First-principles data

CaHgF4 (P4/mmm) by SevenNet-0 (machine-learned potential) => atomic volume 14.6 A^3/atom
Y2ScRh3Ni3In3 (#44) by HSE12s => atomic volume 16.9 A^3/atom
Li2Ga2SeSTe2 (#1) by PBEsol => atomic volume 25.1 A^3/atom
strontium magnesium antimonide (Sr2MgSb2) (#36), -2.4% uniaxial strain along [001] by r²SCAN+SOC => atomic volume 33.9 A^3/atom
copper titanium arsenide (CuTi2As3) (#115) by PBEsol => atomic volume 15.6 A^3/atom
intermetallic Ca2PtNi3 (#166) by PET-OMat-S (machine-learned potential) => atomic volume 16.3 A^3/atom
AuSb (Fm-3m) by LAK => atomic volume 25.1 A^3/atom
LiGaO2 (lithium gallate) (#122) by OFR2 => atomic volume 10.7 A^3/atom; vs experimental value: LiGaO2 (Pna21): volume 10.75 Å³/atom (diffraction)
nickel platinum hydride (NiPtH6) (#148) by BLYP => atomic volume 8.7 A^3/atom
gallium aluminum bismuth antimonide (GaAlBiSb) (#9) by PET-MAD-S 1.6 (machine-learned potential) => atomic volume 30.7 A^3/atom
Cs2PdBr4 (cesium tetrabromopalladate(II)) (#139) by PBEsol => atomic volume 41.0 A^3/atom
Ti5Al2 (C2/m), at 3 GPa by HISS => atomic volume 16.1 A^3/atom